Simulation summary

Crystal; Space group; System; Method; Result; expt.
face-centered cubic Pt; -; -; vdW-DF2; "near-Fermi-level density of states (DOS, window half-width ≈ 0.2 eV) 2.196 states/eV per atom; average v_F 3.468 10⁵ m/s; Voigt–Reuss–Hill shear modulus 31.09 GPa; E_VRH 87.87 GPa; C11 192.0 GPa; C12 156.8 GPa"; shear modulus = 61 GPa (fcc), Young's modulus = 170 GPa (fcc), C11 = 346.7 GPa (single crystal, 300 K), C12 = 245.8 GPa (single crystal, 300 K, inelastic X-ray scattering)
Sc2Si; #194; -; DFT (PBEsol); "near-Fermi-level density of states (DOS, window half-width ≈ 0.2 eV) 1.261 states/eV per atom; orientationally averaged unscreened plasma frequency 3.555 eV; basal-plane Drude plasma energy ħω_p 2.600 eV; c-axis unscreened plasma energy 4.939 eV; bulk resistivity × MFP, directional mean 10.45 10⁻¹⁶ Ω m²; (ρλ)_ab 18.38 10⁻¹⁶ Ω m²"; -
CuAl2-type AgIn2; -; external pressure of 4 GPa; DFT (PBEsol); relative volume change -5.048 %; -
β-cristobalite SiO2; #122; -; DFT (PBEsol); "lowest q = 0 optical phonon frequency ν_opt (minus sign if imaginary) 125.1 cm-1; mean κ_lat (T = 300 K) 10.44 W m⁻¹ K⁻¹; lattice contribution to the thermal conductivity normal to the c axis at room temperature 10.83 W m⁻¹ K⁻¹; κ_L along the c axis at room temperature 9.670 W m⁻¹ K⁻¹; directionally averaged lattice thermal conductivity at room temperature without isotope scattering 10.46 W m⁻¹ K⁻¹"; "SiO2 (amorphous, vitreous silica): thermal conductivity = 1.4 W/(m K) (298 K); SiO2 (quartz, P3121): thermal conductivity = 10 W/(m K) (single crystal, along c, 300 K); SiO2 (α-quartz, P3121): thermal conductivity = 0.0621 W/(cm K) (single crystal, in the basal plane, 300 K)"